Crystal & Symmetry & Functional & Remark & Result & measured \\
\hline
HgNpSnI6 & P312 & r2SCAN+rVV10 & - & density-of-states mass of conduction electrons 7.6 m₀; N_C (300 K) 5.2e+20 cm⁻³; spacing of the two lowest conduction bands in the spin channel of the CBM 0.03 eV; m_h 1.4 m₀; hole DOS effective mass 1.2 m₀; effective density of states in the valence band at 300 K 3.4e+19 cm⁻³ & - \\
Pt4IrFe3 & Pmma, no. 51 & r²SCAN & - & net magnetic moment μ 1.39 μ_B/atom & - \\
Al2ZnPd4La & R-3m, no. 166 & r²SCAN & - & reflectivity at 450 nm 48 %; reflectivity at 550 nm 60 %; reflectivity at 633 nm 74 %; reflectivity at 650 nm 75 % & - \\
Re2CoSr4O12 & R-3m, no. 166 & r2SCAN+U & - & absolute local spin moment on Co including SOC 2.62 Bohr magnetons & - \\
Hg3CsCl7 & C2/m, no. 12 & r2SCAN+rVV10 & - & m_h* (∥ b) 1.3 m₀; effective hole mass 16° away from the [10−1] direction 2.7 m₀; m*_h (∥ [101]) 4.6 m₀ & - \\
PdVTa & P4/nmm, no. 129 & r²SCAN & - & distance between nearest vanadium atoms 2.62 Å; nearest-neighbour Ta–Pd distance 2.68 Å & - \\
C12H28N6NiO6 & P-1, no. 2 & r2SCAN+rVV10 & - & distance to the convex hull 266 meV per atom; energy of cohesion 4.19 eV atom⁻¹; ρ_calc 1.67 g/cm³ & - \\
Sn5Al4Li9 & P-3m1, no. 164 & r²SCAN & - & absorption cross section per unit volume of a small sphere in water from 400 to 700 nm 8.7 μm²/μm³; absorption cross section per unit volume of a small sphere in water from 700 to 1350 nm 5.0 μm²/μm³ & - \\
InZn2Sr & Pmma, no. 51 & r²SCAN & - & worst-axis resistivity scaling figure of merit ρ_0 × λ 14.6 ×10⁻¹⁶ Ω m² & - \\
C7H7NO2 & P21, no. 4 & r2SCAN+rVV10 & - & m_h* (∥ b) 1.5 m₀; hole effective mass at 3° from the c axis 14 m₀ & - \\
CuAg6F8 & C2/m, no. 12 & r2SCAN + spin-orbit coupling & - & Cu orbital moment for magnetization along the b axis 0.033 Bohr magnetons; m_orb(Cu) for M ∥ [0.58 0 1] 0.033 Bohr magnetons & - \\
Ga2InNaCl8 & P-3, no. 147 & r2SCAN+rVV10 & - & nearest-neighbour Ga–Cl distance 2.18 Å; nearest-neighbour Na–Cl distance 2.74 Å; nearest-neighbour In–Cl distance 3.59 Å & - \\
YNbAl & P4/nmm & r²SCAN & - & DOS(E_F) 0.56 per eV per atom & - \\
Ce2LaNa3S6 & C2/m, no. 12 & r2SCAN+rVV10 & - & m_h* (∥ b) 30 m₀; m_h* along a 30 m₀ & - \\
U3Fe2Si7 & Cmmm & r²SCAN & - & nearest-neighbour Fe–Si distance 2.22 Å; nearest-neighbour U–Si distance 2.83 Å & - \\
UTeI & Pmmn, no. 59 & HSE & - & calculated electronic band gap 1.48 eV & - \\
Ga2Mg & Pbam, no. 55 & r²SCAN & - & cell volume per atom 18.5 Å³/atom & Ga2Mg (P63/mmc): volume 19.01 Å³/atom (diffraction) \\
Sr2Ag4Ga3Al & P-4m2 & r²SCAN & - & avg. Bader vol. (Sr) 19.6 Å3; avg. Bader vol. (Ag) 25.4 Å3; avg. Bader vol. (Ga) 20.6 Å3; avg. Bader vol. (Al) 15.6 Å3 & - \\
Sr5AgGa2 & I4/mcm & r²SCAN & metallic, and in good metals electrons carry most of the heat & bulk modulus divided by modulus of rigidity 2.38; speed of sound (longitudinal) 3.07 km/s; shear wave velocity 1.59 km/s; average sound speed v_avg 1.78 km/s; Debye temp. 161 K; κ_L,min 0.32 W/m·K & - \\
InVSc2C & P4/mmm, no. 123 & r²SCAN & - & elastic tensor component C11 242 GPa; elastic tensor component C12 22.3 GPa; elastic tensor component C13 58.3 GPa; elastic tensor component C33 276 GPa; elastic tensor component C44 87.8 GPa; elastic tensor component C66 61.2 GPa & - \\
SnPd4Mg3 & I4/mmm, no. 139 & r²SCAN & - & L* 79; colour parameter a* 8; CIELAB b* 24; CIELAB chroma C* 26 & - \\
LaTl3Te2O9 & P63/mmc, no. 194 & r²SCAN & - & number of electrons in occupied 6s states per Tl atom 1.9; normalized first moment of the occupied Tl 6s projected density of states about the VBM -2.77 eV; number of electrons in occupied 6p states per Tl atom 0.5; normalized first moment of the occupied Tl 6p projected density of states about the VBM -2.65 eV; number of electrons in occupied 5d states per La atom 1.2; normalized first moment of the occupied La 5d projected density of states about the VBM -3.40 eV & - \\
Zr2Fe2Ca3SiO12 & I41/acd, no. 142 & HSE & - & max abs(m) in Fe atomic spheres 3.82 Bohr magnetons; max abs(m) in O atomic spheres 0.14 Bohr magnetons & - \\
AlV8Ge2 & C2/m, no. 12 & r²SCAN & - & principal component of the electric field gradient at the aluminum site 2.00 ×10²¹ V/m²; asymmetry parameter η of the Al EFG tensor 0.10; Al NQCC (absolute value) 7.10 MHz; highest-frequency Al NQR line 2.12 MHz; principal component of the electric field gradient at the germanium site -3.74 ×10²¹ V/m²; asymmetry parameter η of the Ge EFG tensor 0.84 & - \\
YMgRhIn3 & Pmma & r²SCAN & - & L* 82; colour parameter a* -2; CIELAB b* 4; CIELAB chroma C* 5 & - \\
RbGe2N3 & Cmc21, no. 36 & r2SCAN + spin-orbit coupling & - & valence-band spin splitting Δ_v 0.00 meV; conduction-band spin splitting 0.00 meV & - \\
C10H4Cl6N2 & C2/c, no. 15 & r2SCAN+rVV10 & - & nearest-neighbour C–H distance 1.08 Å; nearest-neighbour C–N distance 1.31 Å; distance between nearest carbon atoms 1.37 Å; nearest-neighbour C–Cl distance 1.78 Å & - \\
Pt6NiMg5 & Immm, no. 71 & r²SCAN & - & ħω_p 3.63 eV; root-mean-square Fermi velocity 4.80 ×10⁵ m/s; electrical resistivity times electron MFP 20.2 ×10⁻¹⁶ Ω m²; ħω_p,min 2.74 eV; ħω_p (max) 4.30 eV; ρλ along the most favorable axis 16.0 ×10⁻¹⁶ Ω m² & - \\
Fe4Co3 & I4/mmm & r²SCAN & - & interband contribution to ε_2 at 0.5 eV 19; interband contribution to ε_2 at 0.75 eV 12; interband contribution to ε_2 at 1 eV 17; interband contribution to ε_2 at 1.25 eV 22; interband contribution to ε_2 at 1.5 eV 18; interband contribution to ε_2 at 2 eV 16 & - \\
MgAsSe3 & R-3 & r2SCAN+rVV10 & - & principal component of the electric field gradient at the magnesium site -0.28 ×10²¹ V/m²; asymmetry parameter η of the Mg EFG tensor 0.00; Mg NQCC (absolute value) 1.36 MHz; highest-frequency Mg NQR line 0.407 MHz; principal component of the electric field gradient at the arsenic site -0.25 ×10²¹ V/m²; asymmetry parameter η of the As EFG tensor 0.00 & - \\
Y4GeN3 & P63/mmc, no. 194 & r²SCAN & - & avg. Bader vol. (Y) 14.0 Å3; avg. Bader vol. (Ge) 30.0 Å3; avg. Bader vol. (N) 16.4 Å3 & - \\
LiNi6O6F & I4/mmm & r2SCAN+U & - & energy offset ΔE to the next same-spin valence band 0.01 eV & - \\